DFT results

Ti7Mn8Sn5 in I4/m, No. 87
functional: r2SCAN meta-GGA
bulk elastic modulus: 96 GPa

LiFe2Ga4 in I4/mmm, No. 139
functional: r2SCAN meta-GGA
cell volume per atom: 14.3 Å³ per atom

CrTi2O6 in P42/mnm, No. 136, bands: r2scan, kelvin: 600
functional: r²SCAN+DMFT on the frontier bands at 600 K
instantaneous local magnetic moment along one axis from DMFT on the frontier bands: 2 μB

L12 Fe3Pd in Pm-3m, No. 221, j: 1.0, double counting: fixed, bands: pbesol, kelvin: 600
functional: PBEsol+DMFT at 600 K with J = 1 eV and a fixed double counting
relative DMFT spectral weight of the magnetic ions at the poorer gap edge (taken as 0 for no gap or a gap set by a wide band): 0.00 %

Sc2Co2Ru2SnSb in P4mm, No. 99
functional: r2SCAN meta-GGA
bulk elastic modulus: 162 GPa

Ti5Sn2Si in I4/mcm, No. 140
functional: r2SCAN meta-GGA
calculated energy gap: 0.00 eV

LiGaTe2 in Pna21, No. 33
functional: HSE06 hybrid DFT
total magnetic moment per atom: 0.00 μ_B/atom

Mn2Sb2O7 in Fd-3m
functional: r²SCAN+U
stabilisation energy of the lowest-energy order found (collinear or non-collinear) with respect to the candidate's own magnetic order: 0.0 meV per magnetic atom
noncollinear stabilization energy with the crystal structure held fixed: 0.0 meV per magnetic atom
energy gain of noncollinear order over the lowest collinear state: 0.0 meV per magnetic atom
noncoplanar stabilization energy relative to the most stable coplanar or collinear spin configuration: 0.0 meV per magnetic atom
energy of the FM state above the lowest magnetic order (collinear or noncollinear): 5 meV per magnetic atom
net magnetization μ₀M with unconstrained spin directions: 0.00 T

PbPdSe in P213
functional: r2SCAN meta-GGA
calculated energy gap: 0.00 eV

(001)-oriented Sr3Ca5Mn8O24 surface in Pmc21, No. 26
functional: r²SCAN+U
specific surface energy: 1.39 J/m2

Zn3HfPN5 in Cm, No. 8
functional: PET-MAD, harmonic, on a structure that the potential relaxed and DFT didn't
lowest zone-center optical phonon frequency (MLIP, imaginary shown as negative): 36 cm⁻¹
highest Γ-point phonon frequency without LO-TO splitting (machine-learning potential): 962 cm⁻¹
phonon ω_min over cell-doubling q (ML potential, < 0 if imaginary): 20 cm⁻¹
frequency of the most unstable phonon mode with a machine-learned interatomic potential (negative, or 0 if all modes are stable): 0 cm⁻¹
upper limit of the phonon spectrum predicted by an ML potential: 1036 cm⁻¹
mean phonon frequency ⟨ω⟩ (MLIP): 411 cm⁻¹

Ca3Ti2VN6 in P21/m, No. 11, double counting: fixed, bands: pbesol, kelvin: 600
functional: PBEsol+DMFT at 600 K with a fixed double counting, paramagnetic
DMFT spectral gap in the paramagnetic state: 0.0 eV
m*/m_band (DMFT): 1.39
DMFT Sommerfeld coefficient per mole of formula units: 7.2 mJ/(mol K²)
largest long-lived local moment along one axis in paramagnetic DMFT: 0.32 μB
largest single-axis instantaneous local moment from dynamical mean-field theory: 1.66 μB

(211)-oriented Mn3Ni8Al5 surface in Pm-3m, No. 221
functional: r2SCAN meta-GGA
specific surface energy: 2.13 J/m2

CoThCl6 in P-31c, No. 163
functional: r²SCAN+U+rVV10
heat of formation: -1.88 eV per atom

Ti2MnGa5 in P4/mmm, No. 123
functional: DFT (PBEsol)
total magnetic moment per atom: 0.00 μ_B/atom

Ti3VFe4Sb4 in P-43m, No. 215
functional: r2SCAN meta-GGA
bulk elastic modulus: 97 GPa

Mg3SnP2Se2 in Pmn21
functional: r²SCAN+rVV10
calculated energy gap: 1.95 eV

FrDy2AlO5 in R32, No. 155
functional: r²SCAN+rVV10
remark: 4f moments left out
total magnetic moment per atom: 0.00 μ_B/atom

YRhWO6 in P21/c, No. 14
functional: r2SCAN meta-GGA
cell volume per atom: 11.8 Å³ per atom

Mn2NiCu2 in P42/m, No. 84
functional: r2SCAN meta-GGA
total magnetic moment per atom: 0.00 μ_B/atom

Ba2BiAlO6 in Fm-3m, No. 225
functional: r2SCAN meta-GGA
bulk elastic modulus: 146 GPa

bonattite (CuSO4·3H2O)
functional: r2SCAN meta-GGA
calculated energy gap: 1.53 eV

Al4Ge3 in C2221, No. 20, compare: elements
functional: BEEF-vdW
formation energy calculated with the BEEF-vdW functional: 0.083 eV per atom
BEEF-vdW ensemble standard deviation of the formation energy: 0.150 eV per atom

BiGa2OF7 in Imm2
functional: r2SCAN meta-GGA
bulk elastic modulus: 68 GPa

Li2PtH6 in Fm-3m, No. 225
functional: HSE06 hybrid DFT
calculated energy gap: 3.90 eV

MoSe in P63/m, No. 176
functional: r²SCAN+rVV10
ρ_calc: 6.39 g/cm3
ΔE vs. competing phases: 94 meV per atom
crystal binding energy relative to isolated atoms: 4.82 eV per atom
density of states at the Fermi level: 0.54 per eV per atom

HfZr2C in Fddd, No. 70
functional: r2SCAN meta-GGA
ρ_calc: 8.13 g/cm3
ΔE vs. competing phases: 129 meV per atom
crystal binding energy relative to isolated atoms: 6.78 eV per atom
density of states at the Fermi level: 0.48 per eV per atom

SrCrSnAs2 in Pbcm, No. 57
functional: r²SCAN+rVV10
site magnetic moment (max.): 3.00 μB
μ0M: 0.00 T
Fermi-level spin polarization magnitude: 0.00 %
energy of the lowest non-ferromagnetic order relative to the ferromagnetic state: -20 meV per magnetic atom

TiCo2Zn in Fm-3m, No. 225, without spin polarization
functional: r2SCAN meta-GGA
heat of formation: -0.27 eV per atom

HfC2O5 in P-1, No. 2
functional: r²SCAN+rVV10
cell volume per atom: 12.2 Å³ per atom

hexagonal close-packed Sr
functional: r2SCAN meta-GGA
calculated energy gap: 0.00 eV
expt.: Sr (Fm-3m): band gap = 0 eV (a metal, no gap)

Ca4C3 in C2/m, No. 12
functional: r2SCAN meta-GGA
cell volume per atom: 21.9 Å³ per atom